Task: estimate the DFT-PBEsol result for ordered CsPbBr2.5Cl0.5 in I4/mmm.
Answer: formation energy from the elements -1.43 eV per atom

Q: What does r²SCAN+rVV10 give for Sb substituting for Ge (site 1 of 4) in PbSi4CGe4 in Imm2 (5% Sb)?
A: The DOS near E_F (about ±0.4 eV) is 0.159 states/eV per atom.

In experiments on ZrO2 (phase not stated), the electron affinity is 2.07 eV.
Q: What does HSE06@PBE give for the (001) face of baddeleyite (ZrO2) (t_film = 7.8 Å)?
A: The CBM depth below vacuum is 2.57 eV.

Q: What does DFT-PBE give for WMoC in P21212?
A: The DOS near E_F (about ±0.4 eV) is 0.524 states/eV per atom.

Task: estimate the DFT-PBEsol result for the (10-10) face of WN in P6_3mc (t_film = 7.5 Å).
Answer: mean NN distance 1.972 Å, slab thickness d between the centres of the outermost atoms 5.924 Å and smallest interatomic separation 1.918 Å

Q: What does vdW-DF-C09 give for the (100) face of CoLaSi in P4/nmm (t_film = 4.1 Å)?
A: The ionisation energy is 2.90 eV.

Q: What does DFT (LDA) give for the (11-20) face of Al2CaSi2 in P-3m1 (t_film = 8.3 Å)?
A: The ionisation energy is 3.81 eV.

In the lab, the (100) surface of Ga2O3 (C2/m) shows an electron affinity of 4 eV (single crystal, (100) face, photoemission spectroscopy).
Q: What does revPBE give for the (100) face of monoclinic Ga2O3 (t_film = 11.9 Å)?
A: The CBM depth below vacuum is 4.54 eV.

Q: What does DFT-PBE give for BaCs4Br6 in R-3c?
A: The effective mass of electrons is 0.37 mₑ.

Q: What does DFT (LDA) give for a sheet of BiSbSe2Te in R-3m (1 layer)?
A: The ionisation energy is 5.82 eV.

Task: estimate the DFT-PBEsol result for the (11-20) face of ordered Ga0.75Al0.25P0.25As0.75 in R3m (t_film = 6.0 Å).
Answer: surface energy per unit area 0.80 J/m^2

Task: estimate the DFT-PBE result for the (100) face of Ni2Mo2W in C2/m (t_film = 11.9 Å).
Answer: surface energy per unit area 2.75 J/m^2

Task: estimate the HSEsol result for the (010) face of ordered Na0.5Li0.5H2N in Fdd2 (t_film = 8.4 Å).
Answer: ionisation energy 5.00 eV

Q: What does DFT-PBEsol give for As substituting for Se (As(Se)) in a sheet of NbSe2 (-0.75% in-plane biaxial strain, 4.17% As doping)?
A: The vacuum work function is 5.63 eV.

Task: estimate the DFT-PBE result for the (001) face of wolframite-type WZnO4 (t_film = 5.0 Å).
Answer: ionisation energy 7.82 eV

Task: estimate the PET-OMat-S (machine-learned potential) result for the (11-20) face of TlScS2 in P6_3/mmc (t_film = 5.6 Å).
Answer: surface energy per unit area 0.54 J/m^2

Task: estimate the DFT-PBEsol result for ordered Mg0.25Cd0.25Zn0.5S in P3m1.
Answer: calculated largest spacing between adjacent energy levels near the Fermi level 1.624 eV and calculated ε(lowest unoccupied) − ε(highest occupied) 1.624 eV

Task: estimate the PW91 result for an isolated sheet of ordered Hf0.8Zr0.2S2.
Answer: calculated largest spacing between adjacent energy levels near the Fermi level 1.156 eV and calculated ε(lowest unoccupied) − ε(highest occupied) 1.156 eV

Task: estimate the DFT (LDA) result for ordered KMg0.5Zn0.5F3 in Fm-3m.
Answer: calculated band gap E_g 5.55 eV

Experimentally, ZnTe (F-43m) has a volume of 28.22 Å³/atom (diffraction).
Q: What does bond-order (force field) give for ZnTe in F-43m?
A: The atomic volume is 27.4 Å3/atom.

Q: What does DFT-PBEsol give for IrTiO4 in Cmmm?
A: The lattice parameter a is 6.416 Å, the b lattice parameter is 6.454 Å, the unit cell dimension c is 3.065 Å, the density is 7.957 g/cm³, the mean NN distance is 1.970 Å and the smallest interatomic separation is 1.968 Å.

Q: What does DFT-PBE give for the (10-10) surface of hexagonal Li3P in P63/mmc (14.6 Å film)?
A: The CBM depth below vacuum is 3.49 eV.

Task: estimate the DFT (LDA) result for In substituting for Sn (In(Sn)) in SnTiS4 in P3m1 (1-in-4 replacement) (remark: doubtful: the moment doesn't fit the electron count, so bands are partly filled on this k-mesh).
Answer: net spin magnetic moment per cell 0.746 μB and largest single-site spin moment (m_max) 0.051 μB

Task: estimate the DFT (LDA) result for a neutral Mg vacancy (V(Mg)) in MgRbBO3 in P6_3/mmc (36-atom simulation cell, with respect to the elemental phases) (remark: doubtful: it includes the strain energy of another functional's geometry).
Answer: defect formation enthalpy ΔH_f 5.62 eV